[DFT-LDA] ZrSnHf2Si2O12 (space group No. 5): lattice parameter along the a axis = 11.22 angstrom, cell length b = 12.64 angstrom, c = 5.904 angstrom, mass density = 3.778 g cm⁻³, nearest-neighbor distance averaged over all atoms = 1.753 angstrom, lattice angle β of the conventional cell = 121.2 °
[DFT-LDA] Ba2ScGaO4F2 (space group No. 139), +1% equibiaxial strain in (110): lattice parameter along the a axis = 5.644 angstrom, c = 8.300 angstrom, mass density = 6.173 g cm⁻³, nearest-neighbor distance averaged over all atoms = 2.148 angstrom, minimum distance from F to its nearest neighbors = 2.062 angstrom, longest F–neighbour distance in the first coordination sphere = 2.089 angstrom
[r²SCAN] Zr10AlPb6Sn (space group No. 162): lattice parameter along the a axis = 8.879 angstrom, c = 5.978 angstrom, mass density = 9.363 g cm⁻³, nearest-neighbor distance averaged over all atoms = 2.926 angstrom, minimum distance from Pb to its nearest neighbors = 3.027 angstrom, longest Pb–neighbour distance in the first coordination sphere = 3.753 angstrom
[GGA-PBE] BaSnP2O8 (space group No. 12), -4.5% [010] uniaxial strain: lattice parameter along the a axis = 8.541 angstrom, cell length b = 5.066 angstrom, c = 8.130 angstrom, mass density = 4.222 g cm⁻³, nearest-neighbor distance averaged over all atoms = 1.689 angstrom, minimum distance from Sn to its nearest neighbors = 2.035 angstrom [experiment: BaSnP2O8 (C2/m): a = 8.214, b = 5.246, c = 7.894 Å (single crystal, single-crystal X-ray diffraction, on the paper's own axes); unstrained BaSnP2O8 (C2/m): density 4.369 g/cm³ (single crystal, 298 K, X-ray density, single-crystal X-ray diffraction)]
[GGA-PBEsol] rock-salt CaTe (space group Fm-3m): lattice parameter along the a axis = 6.292 angstrom, mass density = 4.472 g cm⁻³, nearest-neighbor distance averaged over all atoms = 3.146 angstrom, minimum distance from Ca to any other atom = 3.146 angstrom [experiment: a = 6.358 Å (cubic), density 4.33 g/cm³ (B1)]
[GGA-PBE] Ag3Bi2SbS6 (space group No. 164), at 1.5 GPa: lattice parameter along the a axis = 3.998 angstrom, c = 18.79 angstrom, mass density = 6.738 g cm⁻³, nearest-neighbor distance averaged over all atoms = 2.774 angstrom, minimum distance from Bi to its nearest neighbors = 2.840 angstrom, longest Bi–neighbour distance in the first coordination sphere = 2.841 angstrom
[PBE+U] LiVTe3O12 (space group No. 3): lattice parameter along the a axis = 4.914 angstrom, cell length b = 8.432 angstrom, c = 5.192 angstrom, lattice angle β of the conventional cell = 92.90 °
[r²SCAN] NaLaHfTiO6 (space group No. 216): lattice parameter along the a axis = 7.947 angstrom, mass density = 6.410 g cm⁻³, nearest-neighbor distance averaged over all atoms = 2.122 angstrom
[GGA-PBE] NiCu2Al (space group No. 10), -1% equibiaxial strain in (001): lattice parameter along the a axis = 4.186 angstrom, cell length b = 2.702 angstrom, c = 4.390 angstrom, mass density = 7.363 g cm⁻³, nearest-neighbor distance averaged over all atoms = 2.491 angstrom, minimum distance from Ni to its nearest neighbors = 2.491 angstrom
[GGA-PBEsol] Pb2HfNbO6 (space group P4/mmm): lattice parameter along the a axis = 4.078 angstrom, c = 8.169 angstrom, mass density = 9.554 g cm⁻³, nearest-neighbor distance averaged over all atoms = 2.196 angstrom, minimum distance from O to its nearest neighbors = 2.004 angstrom, longest O–neighbour distance in the first coordination sphere = 2.081 angstrom
[GGA-PBEsol] CoNi3Ge4 (space group Pm), -2.4% biaxial strain in the (001) plane: lattice parameter along the a axis = 5.188 angstrom, cell length b = 3.289 angstrom, c = 5.969 angstrom, mass density = 8.567 g cm⁻³, nearest-neighbor distance averaged over all atoms = 2.304 angstrom, minimum distance from Ge to its nearest neighbors = 2.291 angstrom
[PBE+D3(BJ)] Hf2Se3Te (space group P3m1), P3m1 order with 25% unlike pairs: lattice parameter along the a axis = 3.744 angstrom, c = 12.49 angstrom, mass density = 7.902 g cm⁻³, nearest-neighbor distance averaged over all atoms = 2.698 angstrom
[GGA-PBE] ordered PbS0.5Se0.5 (space group No. 166): lattice parameter along the a axis = 4.322 angstrom, c = 21.18 angstrom, mass density = 7.642 g cm⁻³, nearest-neighbor distance averaged over all atoms = 3.037 angstrom, minimum distance from Se to its nearest neighbors = 3.096 angstrom, longest Se–neighbour distance in the first coordination sphere = 3.096 angstrom
[GGA-PBEsol] CuCrS2 (space group No. 166), -1% [0001] uniaxial strain: lattice parameter along the a axis = 3.484 angstrom, c = 20.08 angstrom, mass density = 4.239 g cm⁻³, nearest-neighbor distance averaged over all atoms = 2.173 angstrom, minimum distance from S to its nearest neighbors = 2.109 angstrom, longest S–neighbour distance in the first coordination sphere = 2.362 angstrom [experiment: unstrained CuCrS2 (rhombohedral, R-3m): a = 3.482, c = 18.686 Å]
[GGA-PBEsol] LaLuO3 (space group No. 167), at 4 GPa: lattice parameter along the a axis = 5.904 angstrom, c = 14.05 angstrom, mass density = 8.502 g cm⁻³, nearest-neighbor distance averaged over all atoms = 2.195 angstrom, minimum distance from La to its nearest neighbors = 2.297 angstrom, longest La–neighbour distance in the first coordination sphere = 2.297 angstrom
[GGA-PBE] Ga3AlAs2Bi2 (space group No. 6), -1% equibiaxial strain in (001): lattice parameter along the a axis = 7.377 angstrom, cell length b = 4.258 angstrom, c = 7.538 angstrom, mass density = 5.965 g cm⁻³, nearest-neighbor distance averaged over all atoms = 2.565 angstrom, minimum distance from Al to its nearest neighbors = 2.554 angstrom
[GGA-PBEsol] HgZnSSe (space group No. 160), +1% equibiaxial strain in (0001): lattice parameter along the a axis = 4.087 angstrom, c = 79.79 angstrom, mass density = 6.508 g cm⁻³, nearest-neighbor distance averaged over all atoms = 2.440 angstrom, minimum distance from Zn to its nearest neighbors = 2.310 angstrom, longest Zn–neighbour distance in the first coordination sphere = 2.477 angstrom
[r²SCAN] ordered W0.25Mo0.75N (space group No. 10): lattice parameter along the a axis = 4.925 angstrom, cell length b = 2.847 angstrom, c = 5.696 angstrom, mass density = 10.97 g cm⁻³, nearest-neighbor distance averaged over all atoms = 2.166 angstrom, lattice angle β of the conventional cell = 90.02 °
[PBE+D3(BJ)] WAsBr (space group P-6m2): lattice parameter along the a axis = 3.123 angstrom, c = 13.61 angstrom, mass density = 9.780 g cm⁻³, nearest-neighbor distance averaged over all atoms = 2.629 angstrom
[GGA-PBEsol] ordered Zr0.8Hf0.2O2 (space group No. 166), at 12 GPa: lattice parameter along the a axis = 3.527 angstrom, c = 43.20 angstrom, mass density = 7.527 g cm⁻³, nearest-neighbor distance averaged over all atoms = 2.158 angstrom, minimum distance from Hf to its nearest neighbors = 2.148 angstrom, longest Hf–neighbour distance in the first coordination sphere = 2.157 angstrom
[GGA-PBE] ordered In0.75Ga0.25As (space group No. 215): lattice parameter along the a axis = 6.078 angstrom, mass density = 5.278 g cm⁻³, nearest-neighbor distance averaged over all atoms = 2.580 angstrom, minimum distance from In to its nearest neighbors = 2.669 angstrom, longest In–neighbour distance in the first coordination sphere = 2.669 angstrom
[GGA-PBE] gamma-TeO2 (space group P212121), +2% biaxial strain in the (100) plane: lattice parameter along the a axis = 4.465 angstrom, cell length b = 5.214 angstrom, c = 8.997 angstrom, mass density = 5.062 g cm⁻³, nearest-neighbor distance averaged over all atoms = 1.898 angstrom, minimum distance from O to its nearest neighbors = 1.879 angstrom [experiment: TeO2 (P212121): a = 4.343 Å (single crystal, 296 K, single-crystal X-ray diffraction, on the paper's own axes); unstrained TeO2 (tetragonal 422, P41212): density 5.99 g/cm³]
[GGA-PBEsol] Ag6SnSb (space group No. 25), +1% equibiaxial strain in (001): lattice parameter along the a axis = 4.796 angstrom, cell length b = 6.018 angstrom, c = 5.137 angstrom, mass density = 9.941 g cm⁻³, nearest-neighbor distance averaged over all atoms = 2.922 angstrom, minimum distance from Ag to its nearest neighbors = 2.906 angstrom
[GGA-PBE] ScPb2NbO6 (space group No. 25), -1.5% equibiaxial strain in (010): lattice parameter along the a axis = 3.946 angstrom, cell length b = 8.170 angstrom, c = 4.418 angstrom, mass density = 7.559 g cm⁻³, nearest-neighbor distance averaged over all atoms = 2.038 angstrom, minimum distance from Sc to its nearest neighbors = 1.987 angstrom